Computed values

HSE06 run on Zn3TeO6 (R-3) finished: average volume per atom = 11.3 A^3/atom [observed: Zn3TeO6 (C2/c): volume 11.32 Å³/atom (293 K, diffraction)]
r²SCAN+U run on NdCr19O48 (neodymium chromium oxide) (R3) finished: average volume per atom = 15.6 A^3/atom
r²SCAN run on WMoTe4 (Cm) finished: average volume per atom = 27.3 A^3/atom
r²SCAN run on BiCu2BS4 (P3_121) finished: average volume per atom = 17.8 A^3/atom
r²SCAN+U run on MnCrVO6 (manganese chromium vanadium oxide) (P2_1) finished: average volume per atom = 9.7 A^3/atom
r²SCAN+U+rVV10 run on TaVO5 (tantalum vanadium oxide) (P4/n) finished: average volume per atom = 12.6 A^3/atom [observed: TaVO5 (Pnma): volume 16.19 Å³/atom (diffraction)]
r²SCAN run on MgZn2Se2S (P3m1) finished: average volume per atom = 22.8 A^3/atom
r²SCAN run on SrC3F (P-3m1) finished: average volume per atom = 13.0 A^3/atom
r²SCAN+U run on MnFe3O5 (manganese iron oxide) (Cmcm) finished: average volume per atom = 10.2 A^3/atom
r²SCAN+rVV10 run on HgSbP (P3m1) finished: average volume per atom = 23.9 A^3/atom
r²SCAN run on BONH2 (P1) finished: average volume per atom = 8.0 A^3/atom
r²SCAN run on LaInW2O8 (I-4) finished: average volume per atom = 15.2 A^3/atom
r²SCAN+rVV10 run on Sr4AsN4 (C2) finished: average volume per atom = 20.1 A^3/atom
r²SCAN run on MoO3 (molybdenum oxide) (Pc) finished: average volume per atom = 13.4 A^3/atom [observed: MoO3 (Pnma): volume 12.68 Å³/atom (293 K, diffraction)]
r²SCAN+rVV10 run on MgGa2Te2 (I41/amd) finished: average volume per atom = 30.2 A^3/atom
r²SCAN+rVV10 run on Ca2N (calcium nitride) (Pbcn) finished: average volume per atom = 20.8 A^3/atom [observed: Ca2N (R-3m): volume 24.02 Å³/atom (298 K, diffraction)]